DFT results

Formula & Space group & Case & Method & Remark & Result & experimental value \\
\hline
AgTl & No. 123 & - & PET-OMat-S (machine-learned potential) & doubtful: it relaxed to a cell whose proportions differ from the given one's by over 8% & ΔE$_{f}$ 0.1 eV per atom & - \\
ordered Si$_{0.5}$Ge$_{0.5}$ & No. 187 & - & r2SCAN & - & K$_{0}$ 84 GPa & - \\
ilmenite-type MnGeO3 & R-3 & +2.4% biaxial strain in the (0001) plane & PET-OMat-S (machine-learned potential) & - & volume 11 Å3/atom & unstrained MnGeO3 (Pbca): volume 12.20 Å³/atom (diffraction) \\
NiAs-type MnSe & - & (0001) biaxial strain, ε$_{∥}$ = +3%, ε$_{⊥}$ = 0 & PBEsol & - & net magnetization 0.0 μ_B/atom & - \\
InBPSb & R3m & - & PBEsol+D3(BJ) & - & directional harmonic mean hole mass ⟨1/m$_{h}$*⟩⁻¹ 0.176 m₀ & - \\
RuCuGa4 & Pmmm & - & LDA & - & lattice constant a 3.140 Å; lattice parameter b 4.341 Å; lattice constant c 6.566 Å; mass density 8.229 g/cc; mean nearest-neighbour distance 2.522 Å; shortest bond length from Cu to its first coordination sphere 2.522 Å & - \\
ordered Mg$_{0.5}$Zn$_{0.5}$O & No. 187 & - & PBE0@PBE & - & theoretical lowest direct band-gap energy E$_{dir}$ 4.599 eV & Mg0.5Zn0.5O (alloy, P63mc): band gap 4.5 eV (film) \\
Zn2HfSnO6 & R3 & +1.6% biaxial strain in the (10-10) plane, other dimensions held & HSE06@PBE & - & theoretical E$_{g}$ 4.1 eV & - \\
PbSnBi$_{2}$ & No. 160 & - & PBE & - & mean carrier speed at the Fermi energy 3.259 10⁵ m/s & - \\
K$_{2}$CoSe$_{2}$ & No. 72 & moments aligned ferromagnetically & PBEsol & - & volume 27 Å3/atom & - \\
HfSiC$_{2}$ & No. 186 & P3m1-ordered, unlike-pair fraction 50% & PBE & doubtful: it includes the strain energy of another functional's geometry & energy measured from that of the P3m1 ordering with an unlike-pair fraction of 25% 61.23 meV/atom & - \\
Mo$_{3}$SnS$_{4}$Se$_{4}$ & No. 25 & biaxially strained by -1.5% in the (010) plane & PBE+D3(BJ) & - & volume 20 Å3/atom & - \\
K$_{4}$Sb$_{3}$ & No. 63 & - & PBE & - & ΔE$_{f}$ -0.4 eV per atom & - \\
fcc Rh & - & - & GFN1-xTB (tight binding) & - & volume 14 Å3/atom & volume 13.75 Å³/atom (diffraction) \\
Cu$_{3}$Cl$_{2}$Br & No. 139 & - & PBEsol & - & mass density 5.734 g/cc; mean nearest-neighbour distance 2.449 Å; lattice constant a 3.623 Å; lattice constant c 15.07 Å; average of the 6 shortest interatomic distances from the Cu site 2.545 Å & - \\
Cs$_{2}$PbO$_{3}$ & No. 36 & under an applied pressure of 2 GPa & PBEsol+D3 & doubtful & directional harmonic mean hole mass ⟨1/m$_{h}$*⟩⁻¹ 2.448 m₀ & - \\
MnRuP$_{2}$ & No. 11 & biaxially strained by -3% in the (100) plane & PBEsol & - & lattice constant a 5.576 Å; lattice parameter b 2.865 Å; lattice constant c 5.848 Å; mass density 7.749 g/cc; mean nearest-neighbour distance 2.271 Å; shortest bond length from Mn to its first coordination sphere 2.247 Å & - \\
Cd$_{6}$SSe$_{4}$Te & No. 156 & - & MACE-MPA-0 (machine-learned potential) & - & lowest q = 0 optical phonon frequency ν$_{opt}$ (minus sign if imaginary) 20.61 cm-1 & - \\
Ta$_{3}$VO$_{10}$ & No. 6 & under uniaxial strain of -3% in the [010] direction & PBE & - & theoretical lowest direct band-gap energy E$_{dir}$ 1.675 eV & - \\
WO3 & Pm-3m & -2% biaxial strain in the (001) plane & PET-OMAD-S (machine-learned potential) & - & volume 13 Å3/atom & unstrained WO3 (P21/c): volume 13.24 Å³/atom (diffraction) \\
SnSi4C3Ge2 & R3m & at 8 GPa & LAK & - & average DOS within approximately ±0.2 eV of the Fermi level 0.141 states/eV per atom & - \\
Al$_{4}$N$_{3}$F$_{3}$ & No. 5 & biaxially strained by +1% in the (001) plane & PBEsol & - & electron effective mass 0.33 m₀ & - \\
L12 FePd$_{3}$ & - & - & PBE & - & net magnetization 1.1 μ_B/atom & saturation moment per atom 1.1 μB (Cu3Au type, atomically ordered, low temperature) \\
TiNbC$_{2}$ & No. 123 & - & PBEsol & - & ΔE$_{f}$ -0.8 eV per atom & - \\